Calculations on Bi1 O4 Sc1 (No. 13) with r2SCANh yield a calculated direct gap Eg^dir of 2.55 eV, a calculated band-gap energy (incl. SOC) of 2.55 eV, a mass per unit volume of 7.05 g/cm^3 and a decomposition energy (negative if stable) of 28 meV/atom.
With DFT-HSE06, we obtain for gamma-Sn3N4 an average volume per atom of 13 Å³ per atom.
Calculations on Al1 Ga2 N3 (No. 44) with DFT-HSE06 yield a calculated bandgap of 3.8 eV. Experiment gives Al1 Ga2 N3 (alloy, P63mc) a band gap of 4.09 eV (film, photoluminescence peak).
Calculations on La1 Mn2 N1 P1 (No. 63) with DFT-r2SCAN yield a mass per unit volume of 6.27 g/cm^3, a decomposition energy (negative if stable) of -74 meV/atom, a cohesive energy (E_coh) of 4.81 eV per atom and a density of states at the Fermi level of 0.42 per eV per atom.
Calculations on Si1 Ta4 Te4 (No. 55) with r2SCAN+rVV10 yield an elongation of the equilibrium morphology of 8.36, a flatness of the equilibrium crystal shape of 1.068, a largest {hkl} Wulff area fraction of 56 %, a mean surface energy of the equilibrium morphology of 0.23 J/m^2, a formation energy ΔEf for a 5 nm crystallite of -0.502 eV per atom and an equilibrium morphology sphericity of 0.61.
Calculations on YZrNi8B2 (P6/mmm) with r2SCAN, Reuss's bound at 300 K yield a r2SCAN Reuss-averaged bulk modulus at room temperature of 179.2 GPa.
Calculations on Lu7 Ni2 Te2 (No. 44) with DFT-PBEsol yield an average volume per atom of 23 Å³ per atom. As measured, it has a volume of 24.54 Å³/atom (diffraction).
With G0W0 with spin-orbit coupling, we obtain for Bi1 In1 O4 (No. 13) a calculated bandgap of 1.1 eV.